First-principles data

[MACE-MPA-0 (machine-learned potential)] zinc-blende Si0.5Ge0.5: volume = 22 Å³/atom
[PBEsol] Ga2AlP3 (space group P3m1): volume = 20 Å³/atom
[PBEsol] zinc-blende GaN (space group F-43m): volume = 11 Å³/atom [observed: GaN (P63mc): volume = 11.52 Å³/atom (diffraction)]
[r2SCAN] SrSi2 (space group Fddd, orthorhombic): volume = 23 Å³/atom [observed: SrSi2 (P4332): volume = 23.04 Å³/atom (diffraction)]